crystal	space group	case	method	remark	result	experiment
HfWSi4	Amm2	on the lattice of TiWSi4	DFT-LDA	-	computed E_gap 0.00 eV	-
SiSn	Cm	+2% biaxial strain in the (001) plane	DFT (PBE)	-	ΔE vs. the undeformed cell 7.235 meV/atom; mean in-plane stress σ∥ (positive = tensile) 1.981 GPa	-
α-quartz germanium oxide	-	-	DFT-LDA	doubtful	mean nearest-neighbour (NN) spacing 1.741 Å	-
MgCuPCl	R3m	-	PBE+D3(BJ)	-	density of states N(E) averaged over approximately EF ± 0.2 eV 0.265 states/eV per atom; Fermi-surface average of vF 6.210 10⁵ m/s	-
Tl3AsS3	R3m	at 0.5 GPa	DFT (PBEsol)	-	directional harmonic mean hole mass ⟨1/mh*⟩⁻¹ 0.351 m_0	-
Ni3Ag3Sn2	Amm2	-	MACE-MPA-0 (machine-learned potential)	-	volume 16.2 Å³ per atom	-
vacancy-ordered double perovskite cesium hexachlorostannate(IV)	-	-	DFT (PBE)	-	computed minimum vertical band gap 2.654 eV	optical gap 3.97 eV (cubic vacancy-ordered double perovskite, powder, UV-visible reflectance/absorption)
HfWSe2Te2	P3m1	-	SCAN	-	density of states N(E) averaged over approximately EF ± 0.2 eV 0.265 states/eV per atom	-
SnSeTe	-	2D slab	DFT (PBE)	-	density of states N(E) averaged over approximately EF ± 0.2 eV 0.744 states/eV per atom	-
Ga2AlNP2	Imm2	-	DFT (PBEsol)	-	conduction-band effective mass 0.11 m_0	-
CdMgSSe	P3m1	-	PET-OMAD-S+D3(BJ) (machine-learned potential)	-	E_form -0.96 eV atom⁻¹	-
SnO	-	sheet	DFT (PBE)	-	ionization energy 5.48 eV	-